With r2SCAN meta-GGA, we obtain for SrSc2TiO6 in R32 a volume of 12.7 Å³ per atom. With DFT (PBEsol), we obtain for baddeleyite-type TiO2 in P2_1/c, No. 14 (at 4 GPa) a volume of 9.4 Å³ per atom. When TiO2 (P21/c) at ambient pressure is measured, the volume is 8.68 Å³/atom (diffraction). Calculations on wurtzite ZnSe (+2% biaxial strain in the (0001) plane) with PET-MAD-S 1.6 (machine-learned potential) yield a volume of 23.4 Å³ per atom. Measurements on unstrained ZnSe (P63mc) find a volume of 22.39 Å³/atom (diffraction). With DFT-LDA, we obtain for MoOS in P4/nmm, No. 129 a density of states within about 0.2 eV of the Fermi level of 0.562 states/eV per atom. Calculations on TlPdYO4 in I4mm, No. 107 with DFT (PBE) (remark: doubtful) yield a density of states within about 0.2 eV of the Fermi level of 0.104 states/eV per atom. With HSE06@PBE, we obtain for AlGa2Sb3 in I-4m2, No. 119 (-2% biaxial strain in the (001) plane) a theoretical smallest direct gap of 1.212 eV. Calculations on Au2Pb in Fd-3m (+2.4% biaxial strain in the (110) plane) with r2SCAN meta-GGA yield a lowest optical phonon at the zone centre (negative if imaginary) of -25.51 cm⁻¹. Calculations on HgClI in P-4m2, No. 115 with HSE06@PBE yield a theoretical smallest direct gap of 1.649 eV. With DFT (PBEsol), we obtain for Ni5PtFe2 in Pmm2, No. 25 a formation energy of -0.11 eV per atom. Calculations on Li2GeS3 in Cc (+1.12% shear strain between [001] and [010]) with DFT-LDA (remark: doubtful: it includes the strain energy of another functional's geometry) yield an energy relative to the unstrained cell of 0.114 meV/atom. Calculations on NiIrCo2As2 in P-62m, No. 189 with DFT (PBE) yield a largest spin moment on one atom of 0.520 μB. Calculations on a sheet of Cu2WS4 with DFT (PBEsol) yield an electron affinity of 4.08 eV. With HSE06 hybrid DFT, we obtain for AlGa2P3 in Imm2, No. 44 a theoretical band gap of 2.31 eV. With RPBE+U, we obtain for MnO in P4_2/mmc, No. 131 (remark: not the ground state; doubtful) a volume of 14.6 Å³ per atom. When MnO (Fm-3m) is measured, the volume is 10.99 Å³/atom (diffraction). Calculations on WTaTi in Imma, No. 74 with DFT (PBEsol) yield a longest distance from Ta to its first shell of neighbours of 3.211 Å. With r2SCAN meta-GGA, we obtain for ordered VS1.5Se0.5 in P3m1, No. 156 (remark: doubtful: it includes the strain energy of another functional's geometry) a formation energy of -0.96 eV per atom. With DFT (PBE), we obtain for GaBi3Br3 in Pm-3m, No. 221 a bulk modulus of 37 GPa. With r2SCAN meta-GGA, we obtain for InAlBi2 in R3m (remark: doubtful) a density of states within about 0.2 eV of the Fermi level of 0.021 states/eV per atom. Calculations on AuLi2Mg3 in P-3m1, No. 164 (+0.75% biaxial strain in the (10-10) plane) with DFT (PBEsol) yield a lattice constant c of 5.777 Å, a density of 4.348 g/cm³, a mean distance to the nearest neighbour of 2.788 Å, a shortest distance from Li to its first shell of neighbours of 2.753 Å, a longest distance from Li to its first shell of neighbours of 3.439 Å and a strain normal to the (10-10) plane of -0.352 %. Calculations on ZnK6Te4 in P6_3mc, No. 186 (+1% biaxial strain in the (0001) plane) with DFT (PBE) yield a mean electron effective mass of 0.27 electron masses. With DFT (PBE), we obtain for NaFeAs in P4/nmm (-1% uniaxial strain along [001]) (remark: doubtful) a mean transverse strain of 0.204 %. With GW (G0W0 from PBE), we obtain for ordered WS0.5Se1.5 in P3m1, No. 156 (-1.5% uniaxial strain along [1-100], other dimensions held) a theoretical band gap of 1.24 eV. With PW91, we obtain for B2 RhFe in Pm-3m a density of states within about 0.2 eV of the Fermi level of 1.024 states/eV per atom, a mean Fermi velocity of 3.106 10⁵ m/s, a spin polarisation near the Fermi level of -73.90 % and a largest spin moment on one atom of 3.137 μB. Experimentally, it has an ordered moment of 3 μB (CsCl structure, for Fe, neutron scattering). Calculations on BiS2 in C2/m (+2% biaxial strain in the (001) plane, other dimensions held) with PBE+D3 yield a theoretical smallest direct gap of 1.138 eV.